Computed values

monoclinic Ba2Sb2O5 (P2_1/c) by GGA-PBE → average Sb-site bond length (4 nearest neighbors) 2.144 Å
tetragonal Sr2CaTi3O9 (P4/mmm), at 6 GPa by HSE → theoretical electronic band gap 3.4 eV
B2 CoSi by GGA-PBEsol → atomic volume 11 Å³ per atom
orthorhombic Sn3GeO8 (Pmmm), -1.5% biaxial strain in the (001) plane, other dimensions held by GGA-PBEsol (remark: doubtful) → strain energy per atom 10.41 meV/atom
tetragonal CdZnO2 (P4mm) by rVV10 (remark: doubtful) → near-Fermi-level density of states (DOS, window half-width ≈ 0.4 eV) 0.138 states/eV per atom
Sn2Pb3Si3 (Cm) by GGA-PBEsol → near-Fermi-level density of states (DOS, window half-width ≈ 0.2 eV) 0.251 states/eV per atom
monoclinic ZnCdSSe (Pm), +2% uniaxial strain along [010] by GLLB-SC → theoretical min. direct gap 1.948 eV; vs lab value: Cd0.5Zn0.5S0.5Se0.5 (wurtzite, P63mc): band gap = 2.45 eV (film, 300 K, optical transmission)
Ga2SeS, atomically thin sheet by HSE06@PBE (remark: doubtful) → E_vac − E_VBM 6.4 eV
monoclinic Ge8SSe7 (Cm), -2.25% uniaxial strain along [010] by rev-vdW-DF2 → lattice parameter along the a axis 9.004 Å, length of lattice vector b 7.551 Å, unit-cell edge length c 10.95 Å, theoretical density 5.201 g/cm^3, ⟨dNN⟩ 2.551 Å, shortest Se–neighbor distance in the first coordination shell 2.580 Å
tetragonal BaAlS2F (P4/mmm) by GGA-PBEsol → ΔEf -2.1 eV/atom
HfReS2Se2 (P-6m2), -2.4% biaxial strain in the (0001) plane by GGA-PBE → near-Fermi-level density of states (DOS, window half-width ≈ 0.2 eV) 0.530 states/eV per atom
arsenopyrite-type RuSbS, +1.5% uniaxial strain along [010], other dimensions held by HSE06@PBE → theoretical electronic band gap 1.6 eV
tetragonal KCoF3 (P4/mmm), at 1.5 GPa by DFT-LDA → theoretical electronic band gap 0.0 eV
LiBiO3 (R3c) by GGA-PBEsol → c13 62.54 GPa, c33 172.9 GPa, c44 79.95 GPa, isotropic Poisson ratio (VRH) 0.221, longitudinal acoustic velocity (polycrystalline average) 4.965 km/s, transverse elastic wave velocity in the polycrystal 2.971 km/s
orthorhombic In4NAs3 (Pmm2), +2% biaxial strain in the (010) plane, other dimensions held by DFT-LDA → strain energy per atom 8.700 meV/atom, average of the two in-plane principal stresses (tension taken as positive) 2.946 GPa
K4PbO4 (P-1), at 1.5 GPa by r²SCAN → atomic volume 20 Å³ per atom; vs lab value: K4PbO4 (P-1) at ambient pressure: volume = 20.79 Å³/atom (diffraction)